Simulation summary

OFR2 predicts that Hf3Fe2Ni (P4/mmm) (+3% [100] uniaxial strain, lateral dimensions fixed) has a calculated VBM–CBM gap of 0.00 eV.
HSE12s predicts that Ti2NbV2Fe (C2/m) has a calculated VBM–CBM gap of 0.00 eV.
evGW0@PBEsol gives Hf3ZrS8 (Pm) a calculated VBM–CBM gap of 1.94 eV.
HSE06 hybrid DFT gives HfTi2GeO8 (Immm) a calculated VBM–CBM gap of 3.44 eV.
DFT (PBEsol) gives ordered Sr0.75Ba0.25O (Pm-3m) a calculated VBM–CBM gap of 2.32 eV.
r2SCAN meta-GGA predicts that Ag2HgSiTe4 (Pmn21) has a calculated VBM–CBM gap of 0.33 eV.
HSE06 hybrid DFT gives MgSbTe2Br (C2/m) (on the lattice of MgSbSe2Br) a calculated VBM–CBM gap of 1.55 eV.
HSE06 hybrid DFT gives CsAuBr6 (R-3) a calculated VBM–CBM gap of 1.52 eV.
DFT (PBEsol) gives VAl (Cm) a calculated VBM–CBM gap of 0.00 eV.
DFT-LDA predicts that Rb2NaAgTiSe4 (C222) has a calculated VBM–CBM gap of 1.24 eV.
HSE06 hybrid DFT predicts that ScZr2AgCu2Al3 (Amm2) has a calculated VBM–CBM gap of 0.00 eV.
optPBE-vdW gives RbInAsH (P3m1) a calculated VBM–CBM gap of 0.58 eV.
r2SCAN meta-GGA gives Mg2NbN3 (Cmcm) a calculated VBM–CBM gap of 1.96 eV.
DFT (PBEsol) predicts that Ti2ZnSn (P4/mmm) has a calculated VBM–CBM gap of 0.00 eV.
DD-r²SCANH gives I (P2/c) (+2% biaxial strain in the (001) plane, other dimensions held) a calculated VBM–CBM gap of 1.38 eV. Experimentally, unstrained I (Cmce) has a band gap of 1.3 eV.
HSE06 hybrid DFT gives Sr2ZrTiO6 (C2/m) (+1.6% biaxial strain in the (001) plane) a calculated VBM–CBM gap of 4.06 eV.
HSE06 hybrid DFT gives CaNiF6 (R-3) (+4.5% uniaxial deformation along [1-100]) a calculated VBM–CBM gap of 4.31 eV.
HISS gives Mo6RhCu (Pm-3) a calculated VBM–CBM gap of 0.00 eV.
HISS predicts that rock salt InAs (Fm-3m) (in the InP lattice) has a calculated VBM–CBM gap of 0.00 eV. As measured, unstrained InAs (F-43m) has a band gap of 0.41 eV (0 K, zero-temperature Varshni value quoted from the literature).
HISS predicts that CaGa2Sb2O7 (R32) has a calculated VBM–CBM gap of 4.71 eV.
HSE06 hybrid DFT gives CaMgAg4Se8 (I-4) a calculated VBM–CBM gap of 0.00 eV.
r2SCAN meta-GGA predicts that YInN2 (I-42d) (in the YGaN2 lattice) has a calculated VBM–CBM gap of 2.40 eV.
rSCAN gives AlBN2 (P-4m2) (+2% (001) biaxial strain, out-of-plane dimension fixed) a calculated VBM–CBM gap of 3.33 eV.
LAK gives Ti2Pd3Ag (P4mm) (in the Hf2Pd3Ag lattice) a calculated VBM–CBM gap of 0.00 eV.
M11 predicts that Sc2GaN3 (I4/mmm) has a calculated VBM–CBM gap of 6.93 eV.
r²SCAN+rVV10 gives Sc2InAlN4 (R-3m) a calculated VBM–CBM gap of 1.76 eV.
HISS predicts that In4Al2AsSb5 (P3m1) ((0001) in-plane biaxial strain of +1%) has a calculated VBM–CBM gap of 0.55 eV.
EV93 gives InGa5As6 (P31m) a calculated VBM–CBM gap of 0.70 eV.
SCAN+rVV10 gives SnO2 (Pbca) a calculated VBM–CBM gap of 1.92 eV. Experimentally, SnO2 (phase not stated) has a band gap of 3.6 eV (macroscopic bulk).
r2SCAN meta-GGA predicts that ordered BeS0.5Se0.5 (P-4m2) ((100) in-plane biaxial strain of +1%) has a calculated VBM–CBM gap of 2.93 eV.
HSE06 hybrid DFT gives In2Al2NAs3 (P3m1) (on the lattice of In2Al2NP3) a calculated VBM–CBM gap of 0.00 eV.
DD-RSH-CAM predicts that B3PAsSb (Cm) (+1.6% uniaxial strain along [100]) has a calculated VBM–CBM gap of 1.18 eV.